When C15 UOs2 is calculated with DFT-r2SCAN, the formation energy is -0.14 eV per atom. When orthorhombic Zn6Pd3O6(BO3)2 [Cmmm] is calculated with DFT-HSE06, the formation energy is -1.44 eV per atom. When orthorhombic Cs2SiICl3 [Pnma] is calculated with r2SCAN+rVV10, the formation energy is -1.58 eV per atom. We ran DFT-r2SCAN on LiPt2Cu2 [R-3m] and found that its formation energy is -0.31 eV per atom. We ran r2SCAN+rVV10 on monoclinic Li2GeSe2 [P21/m] and found that its formation energy is -0.91 eV per atom. We ran r2SCAN+U on monoclinic MnTi2O5 [Cc] and found that its formation energy is -2.98 eV per atom. When triclinic TlMnO2 [P-1] is calculated with r2SCAN+U, the formation energy is -1.51 eV per atom. When monoclinic TiNb3 [P2/m] is calculated with DFT-r2SCAN, the formation energy is 0.02 eV per atom. When tetragonal RaNiO3 [P4mm] is calculated with DFT-r2SCAN, the formation energy is -1.52 eV per atom. When orthorhombic K2SnNb3O9 [Pmm2] is calculated with DFT-r2SCAN, the formation energy is -2.57 eV per atom. When orthorhombic Ag8BrCl [Amm2] is calculated with rev-vdW-DF2, the formation energy is -0.12 eV per atom. When cubic Pr3YN4 [I-43m] is calculated with DFT-r2SCAN, the formation energy is -1.60 eV per atom. When cubic Tl2GaSn(AsO4)3 [P213] is calculated with DFT-r2SCAN, the formation energy is -1.46 eV per atom. We ran DFT-r2SCAN on monoclinic AgCuO3 [Cc] and found that its formation energy is -0.29 eV per atom. When tetragonal NbAu4 [I4/m] is calculated with DFT-r2SCAN, the formation energy is -0.04 eV per atom. We ran DFT-r2SCAN on monoclinic CaAs2O6 [C2/c] and found that its formation energy is -1.86 eV per atom. When CrAlB [Cmcm] is calculated with DFT-r2SCAN, the formation energy is -0.33 eV per atom. When cubic Pb3GeTe4 [I-43m] is calculated with r2SCAN+rVV10, the formation energy is -0.34 eV per atom. We ran DFT-HSE06 on HgAl2SiAs4 [I-42m] and found that its formation energy is -0.34 eV per atom. We ran DFT-HSE06 on orthorhombic CdBeGeO4 [Pnma] and found that its formation energy is -1.86 eV per atom. We ran r2SCAN+rVV10 on tetragonal WSbOF9 [P4/n] and found that its formation energy is -2.63 eV per atom. We ran DFT-r2SCAN on rhombohedral LuHfCN [R3m] and found that its formation energy is -1.47 eV per atom. When orthorhombic Sb2Se3 [Pnma] is calculated with r2SCAN+rVV10, the formation energy is -0.29 eV per atom. In the lab, it shows a formation enthalpy of -128 kJ/mol (at 298.15 K, by direct synthesis calorimetry). When brookite TiO2 [Pbca] is calculated with DFT-r2SCAN, the formation energy is -3.32 eV per atom. In experiments on it, the formation enthalpy is -941.8 kJ/mol (brookite, 298 K). When rhombohedral Cr4Al [R-3m] is calculated with DFT-r2SCAN, the formation energy is -0.11 eV per atom. We ran r2SCAN+rVV10 on PH7ClF3 [P1] and found that its formation energy is -0.98 eV per atom. When cubic Mg2PtGa [F-43m] is calculated with DFT-r2SCAN, the formation energy is -0.53 eV per atom. We ran HSEsol on orthorhombic Ge11Si3Se20S8 [P222] and found that its formation energy is -0.37 eV per atom. We ran DFT-r2SCAN on rhombohedral W2ReC3 [R32] and found that its formation energy is -0.10 eV per atom. We ran DFT-r2SCAN on Ti3Ta4 [P6/mmm] and found that its formation energy is 0.15 eV per atom. When rhombohedral La2Pd15Au2 [R-3m] is calculated with DFT-r2SCAN, the formation energy is -0.38 eV per atom. We ran r2SCAN+rVV10 on InGa2P3 [I-4m2] and found that its formation energy is -0.44 eV per atom.